| crystal | space group | case | functional | ionization potential [eV] | measured |
|---|---|---|---|---|---|
| Hf₃S₁₀Ti₂ | - | Se-for-S substitution (site 3 of 5) in a sheet, substitution level 1/20 | N12 | 6.04 | - |
| I₂PdSe₆ | - | As-for-Se substitution (site 2 of 3) in a sheet, substitution level 1/24 | rVV10 | 5.62 | - |
| wurtzite cadmium monoxide | P6₃mc | (112̄0) slab, thickness t = 5.4 Å | PBEsol | 5.85 | - |
| Ga₂HgPo₄ | I4̄2m | (101) slab, thickness t = 16.5 Å | r2SCAN | 4.92 | - |
| BaScAgS2Se | Cmcm | (110) surface, 3.8 Å film | HISS | 5.17 | - |
| BaGaLiP₂ | C2/m | (110) slab, thickness t = 7.6 Å | PBEsol | 4.05 | - |
| CdPb₂S₃ | Imm2 | (100) slab, thickness t = 8.4 Å | HISS | 5.44 | - |
| Cd₃Hg₂S₃Se₂ | C2 | (100) slab, thickness t = 18.8 Å | HSE06 | 6.46 | - |
| HgMgS₂ | Pna2₁ | (100) slab, thickness t = 7.1 Å | r2SCAN | 6.34 | - |
| SSeSn | F4̄3m | (110) slab, thickness t = 9.4 Å | PBEsol | 5.47 | - |
| NaAlP2Se6 | C2 | sheet, 1 layer | r²SCAN+D3(BJ) | 6.43 | - |
| F₆In₂Zr | C2/m | (010) slab, thickness t = 7.7 Å | HSE12s | 7.26 | - |
| Cl₆Cu₂Sn | R3 | nanosheet, 1 monolayer | r²SCAN+rVV10 | 6.04 | - |
| Li2HfCl6 | R-3 | sheet, 3 layers | r²SCAN+D3(BJ)-ATM | 8.46 | - |
| CuGeAsS | R3m | (11-20) surface, 9.6 Å film | r2SCAN | 5.01 | - |
| Cd₅Se₂Te₃ | Imm2 | (100) slab, thickness t = 9.0 Å | HISS | 6.24 | - |
| PbI2 | P3m1 | sheet, 3 layers | r2SCAN | 6.46 | - |
| barium trisulfide (BaS₃) | Aea2 | (100) slab, thickness t = 10.3 Å | r²SCAN+SOC | 4.45 | - |
| AlCl₆Co | - | Rh-for-Co substitution in a sheet, substitution level 1/4 | HISS | 8.98 | - |
| Pb₂SeTe | P4/nmm | (101) slab, thickness t = 8.4 Å | TASK | 4.43 | - |
| In2PSb | C2 | (100) surface, 10.9 Å film | HSE06 | 5.16 | - |
| In₅N₄P | R3m | (112̄0) slab, thickness t = 7.2 Å | LDA | 5.28 | - |
| H₆IrLiRb₂ | P3̄m1 | (112̄0) slab, thickness t = 11.8 Å | HSE06 | 4.89 | - |
| wurtzite LiBr | P63mc | (10-10) surface, 3.6 Å film | PBEsol+D3 | 7.25 | - |
| CGe₃Sn₂ | Imm2 | (100) slab, thickness t = 7.8 Å | HSE06 | 4.63 | - |
| O₆Ru₂Zn | P4₂/mnm | (101) slab, thickness t = 8.1 Å | HSE06 | 7.05 | - |
| Na2ThP2 | P-3m1 | (10-11) surface, 10.1 Å film | r²SCAN+D4+SOC | 3.57 | - |
| Hf₂S₃Se | Pm | nanosheet, 1 monolayer | LDA | 6.21 | - |
| perovskite calcium metastannate | - | (100) slab, thickness t = 11.4 Å | HSE06 | 7.27 | CaSnO3 (Pnma): ionisation energy = 8.207 eV (film, 17 nm, in situ UPS) |
| Ga3As2Sb | Cmc21 | (110) surface, 4.0 Å film | PBEsol | 5.41 | - |
| O₃SrTc | C2/m | (001) slab, thickness t = 8.2 Å | r²SCAN+rVV10 | 3.93 | - |
| cubic barium difluoride | - | (110) slab, thickness t = 8.7 Å | HISS+SOC | 8.71 | - |